{"compound": "LaAlO3", "space_group": "R-3c", "experiment": "band gap = 5.6 eV (single crystal, optical measurement)", "method": "dielectric-dependent hybrid r2SCAN", "computed Eg^SOC [eV]": 6.18}
{"compound": "SrHfO3", "space_group": "Pnma", "experiment": "SrHfO3 (Pnma): band gap = 6.1 eV (film, spectroscopic ellipsometry)", "method": "r2SCAN+rVV10", "computed Eg^SOC [eV]": 4.63}